First-principles data

Q: What does a search for hops corrected in HSE06 (with a learned potential, which alone relaxed some or all structures) give for monoclinic SrSiN₂ in P2₁/c, No. 14?
A: The lowest barrier to long-range interstitial Cu migration with the HSE06 hybrid functional is 0.224 eV.

Task: estimate the r²SCAN result for the rhombohedral ZrTi₆Sn₄ (0001) surface in R3̄m, No. 166 (slab: large).
Answer: DFT-r2SCAN OH adsorption energy -2.314 eV

Q: What does HSE06 give for orthorhombic Zn₃MoN₄ in Pmm2, No. 25?
A: The calculated bandgap energy is 1.4 eV.

Task: estimate the GW (G0W0 from r²SCAN) result for cubic potassium tantalate in Pm3̄m, No. 221 (start: r²SCAN).
Answer: calculated bandgap energy 3.9 eV
In experiments on it, the band gap is 3.6 eV (perovskite).

Q: What does HSE06 give for orthorhombic Mg₂InSbN₄ in Pmn2₁, No. 31?
A: The net magnetic moment μ is 0.0 μ_B/atom.

Task: estimate the HSE06 result for Rb18La5TiSb12O36 in Cm (remark: the magnetic order is undecided).
Answer: net magnetic moment μ 0.0 μ_B/atom

Q: What does HSE06 with spin-orbit coupling where it matters, at 300 K give for AgIn3As2Te2 in P-4m2?
A: The m*_DOS,h (HSE06) is 0.27 m0.

Task: estimate the r²SCAN result for β-Si3N4 in P63/m.
Answer: ΔHf -1.3 eV per atom
In experiments on Si3N4 (P63/m), the formation enthalpy is -828 kJ/mol (powder, 298.15 K, fluorine combustion calorimetry).

Task: estimate the r²SCAN+rVV10 result for the neutral Hg vacancy in monoclinic Hg₃TeS₂ in C2, No. 5 (at the Hg-rich extreme).
Answer: E_f 1.7 eV

Task: estimate the r²SCAN result for sulvanite Cu3NbTe4 in P-43m.
Answer: ρ_calc 6.23 g/cm3, energy above the lowest-energy combination of other phases -102 meV/atom and atomisation energy per atom 3.76 eV per atom

Task: estimate the r²SCAN result for the (10-10) surface of Ti8Ga4CN3 in P-3m1 (remark: on (10−10), with the saddle 0.55 eV below the gas).
Answer: dissociative adsorption barrier of gas-phase H₂O (r2SCAN) 0.00 eV

Q: What does r²SCAN give for Sc2Cu17 in R-3m?
A: The calculated bandgap energy is 0.0 eV.

Q: What does r²SCANh give for tetragonal NaCuTe in P4/nmm, No. 129?
A: The calculated minimum vertical gap between the valence and conduction bands is 1.82 eV, the ρ_calc is 5.26 g/cm3 and the energy above the lowest-energy combination of other phases is 13 meV/atom.

Task: estimate the HSE06 result for monoclinic AgAlSeS in Cc, No. 9.
Answer: ΔHf -0.8 eV per atom

Q: What does G0W0 from HSE06 with spin-orbit coupling give for monoclinic ZnPSeS₂ in C2/m, No. 12 (start: HSE06)?
A: The calculated bandgap energy is 3.3 eV.

Task: estimate the r²SCAN result for the cubic LuRh₂Tl (331) surface in Fm3̄m, No. 225.
Answer: work function Φ 3.7 eV